formula; space group; system; observed; theory; result
monoclinic YSc3Al2N6; No. 5; -; -; DFT-PBE; "unit cell dimension a 5.534 angstrom; lattice parameter b 9.384 angstrom; lattice constant c 5.526 angstrom; density 4.485 g/cc; average nearest-neighbor distance 2.139 angstrom; angle β between the conventional lattice vectors a and c 111.0 degrees"
orthorhombic MnCoPt2; No. 47; ε_[100] = -1.2%, uniaxial; -; DFT-PBEsol; "unit cell dimension a 2.668 angstrom; lattice parameter b 3.683 angstrom; lattice constant c 5.390 angstrom; density 15.80 g/cc; average nearest-neighbor distance 2.638 angstrom; shortest Co nearest-neighbour distance 2.633 angstrom"
orthorhombic CoGe2; No. 64; under biaxial strain of +1% in the (001) plane; unstrained CoGe2 (face-centered orthorhombic): density = 7.5 g/cm³; DFT-PBEsol; "unit cell dimension a 10.88 angstrom; lattice parameter b 5.643 angstrom; lattice constant c 5.551 angstrom; density 7.961 g/cc; average nearest-neighbor distance 2.450 angstrom; shortest Co nearest-neighbour distance 2.450 angstrom"
beta-LiGaO2; -; under biaxial strain of +1% in the (010) plane; "LiGaO2 (Pna21): a = 5.395, b = 6.367, c = 5.005 Å (diffraction, on the paper's own axes); unstrained LiGaO2 (orthorhombic, class 2mm, Pna21): density = 4.19 g/cm³"; DFT-PBE; "unit cell dimension a 5.517 angstrom; lattice parameter b 6.386 angstrom; lattice constant c 5.137 angstrom; density 3.988 g/cc; average nearest-neighbor distance 1.904 angstrom; shortest Li nearest-neighbour distance 1.989 angstrom"
tetragonal ordered Hf0.5Zr0.5O2; No. 115; under biaxial strain of -2.25% in the (001) plane; -; DFT-PBE; "unit cell dimension a 3.524 angstrom; lattice constant c 5.313 angstrom; density 8.396 g/cc; average nearest-neighbor distance 2.049 angstrom; shortest O nearest-neighbour distance 2.043 angstrom; maximum distance from O to its first-shell neighbors 2.054 angstrom"
trigonal WReSe3Te; No. 156; external pressure of 6 GPa; -; r2SCAN+D3(BJ); "unit cell dimension a 3.334 angstrom; lattice constant c 12.36 angstrom; density 10.25 g/cc; average nearest-neighbor distance 2.532 angstrom; mean distance d_avg of the 6 nearest atoms from the W site 2.604 angstrom"
rhombohedral NaNbO3; No. 161; ε_[0001] = -1.5%, uniaxial; "unstrained NaNbO3 (R3c): a = 5.481, c = 13.685 Å (12 K, neutron powder diffraction); unstrained NaNbO3 (orthorhombic, Pbcm): density = 4.55 g/cm³"; DFT-PBE; "unit cell dimension a 5.559 angstrom; lattice constant c 13.69 angstrom; density 4.457 g/cc; average nearest-neighbor distance 2.004 angstrom; shortest O nearest-neighbour distance 1.894 angstrom; maximum distance from O to its first-shell neighbors 1.894 angstrom"
trigonal ordered Ga0.5Al0.5As; No. 156; under biaxial strain of -0.8% in the (0001) plane; -; DFT-PBEsol; "unit cell dimension a 3.979 angstrom; lattice constant c 6.626 angstrom; density 4.507 g/cc; average nearest-neighbor distance 2.447 angstrom; shortest Ga nearest-neighbour distance 2.452 angstrom; maximum distance from Ga to its first-shell neighbors 2.468 angstrom"
orthorhombic ordered Ge0.5SiSn0.5C; No. 44; external pressure of 6 GPa; -; DFT (r2SCAN); "unit cell dimension a 3.163 angstrom; lattice parameter b 3.514 angstrom; lattice constant c 15.59 angstrom; density 5.205 g/cc; average nearest-neighbor distance 1.996 angstrom; shortest C nearest-neighbour distance 1.880 angstrom"
hexagonal ordered In0.5Ga0.5Se; No. 187; -; -; PBE+D3(BJ); "unit cell dimension a 3.900 angstrom; lattice constant c 16.25 angstrom; density 5.314 g/cc; average nearest-neighbor distance 2.557 angstrom"
trigonal ordered WS0.75SeTe0.25; No. 156; -; -; r2SCAN+D3(BJ); "unit cell dimension a 3.274 angstrom; lattice constant c 25.96 angstrom; density 8.787 g/cc; average nearest-neighbor distance 2.498 angstrom; shortest Se nearest-neighbour distance 2.518 angstrom; maximum distance from Se to its first-shell neighbors 2.532 angstrom"
hexagonal ordered Pd2Ge0.5Si0.5; No. 187; external pressure of 3 GPa; -; DFT-PBE; "unit cell dimension a 4.239 angstrom; lattice constant c 5.636 angstrom; density 9.964 g/cc; average nearest-neighbor distance 2.558 angstrom; shortest Si nearest-neighbour distance 2.447 angstrom; maximum distance from Si to its first-shell neighbors 2.447 angstrom"
tetragonal Sr3Mn2O5F2; No. 139; -; -; PBE+U; "unit cell dimension a 3.843 angstrom; lattice constant c 22.47 angstrom"
trigonal Mo3ReS4Se4; No. 156; under biaxial strain of -1% in the (0001) plane; -; PBE+D3(BJ); "unit cell dimension a 3.167 angstrom; lattice constant c 24.84 angstrom; density 7.065 g/cc; average nearest-neighbor distance 2.435 angstrom; shortest S nearest-neighbour distance 2.364 angstrom; maximum distance from S to its first-shell neighbors 2.398 angstrom"
trigonal HfW2Mo3N6; No. 164; external pressure of 6 GPa; -; DFT-PBEsol; "unit cell dimension a 2.842 angstrom; lattice constant c 17.09 angstrom; density 12.75 g/cc; average nearest-neighbor distance 2.160 angstrom; shortest Mo nearest-neighbour distance 2.147 angstrom; maximum distance from Mo to its first-shell neighbors 2.183 angstrom"
monoclinic Ga2Al2SiO8; No. 8; -; -; DFT (r2SCAN); "unit cell dimension a 12.06 angstrom; lattice parameter b 2.901 angstrom; lattice constant c 9.188 angstrom; density 4.459 g/cc; average nearest-neighbor distance 1.793 angstrom; angle β between the conventional lattice vectors a and c 126.0 degrees"